Calculated properties

When MgZrO3 in P4mm is calculated with LDA, the theoretical bandgap energy is 2.3 eV.

When GaAl3N4 in P-43m (-0.8% biaxial strain in the (001) plane) is calculated with PBEsol, the lowest optical phonon frequency at Γ (imaginary shown as negative) is 243.2 cm-1, the orientationally averaged electronic relative permittivity εr,∞ is 4.887, the static refractive index n(0) averaged over directions is 2.211 and the linear birefringence (e-ray index minus o-ray index) is 0.000.

We ran PET-OMat-S (machine-learned potential) on Pb3Cd3S2Se4 in P4mm (+1.6% biaxial strain in the (110) plane) and found that its strain energy Es is 4.264 meV per atom and its average in-plane stress (σxx + σyy)/2 (tensile > 0) is 1.542 GPa.

In experiments on LaCl3 (P63/m) at ambient pressure, the density is 3.84 g/cm³ (anhydrous, given as relative density). In experiments on LaCl3 (hexagonal, P63/m) at ambient pressure, a = 7.483, c = 4.364 Å. When hexagonal LaCl3 in P63/m (at 2 GPa) is calculated with r2SCAN, the a is 7.354 Å, the c is 4.356 Å, the crystallographic density Dx is 3.993 g/cc, the average nearest-neighbor distance ⟨dNN⟩ is 2.918 Å, the smallest first-neighbour distance of chlorine is 2.918 Å and the maximum first-shell bond length around chlorine is 2.936 Å.

We ran PET-OMAD-S (machine-learned potential) on Zn2PbGeO6 in R3 (remark: without LO-TO splitting) and found that its ω_max(Γ) is 634 cm-1.

We ran SevenNet-l3i5 (machine-learned potential) on BaPbSn2O6 in Pmm2 and found that its E_form is -1.8 eV atom⁻¹.

Experiment gives unstrained BaTiO3 (Pm-3m) a volume of 13.61 Å³/atom (diffraction). When cubic BaTiO3 in Pm-3m (+0.5% uniaxial strain along [110]) is calculated with PBEsol, the volume per atom is 13 Å3/atom.

When an isolated sheet of Zn2In2S5 is calculated with PBE (remark: doubtful), the work function Φ is 3.9 eV.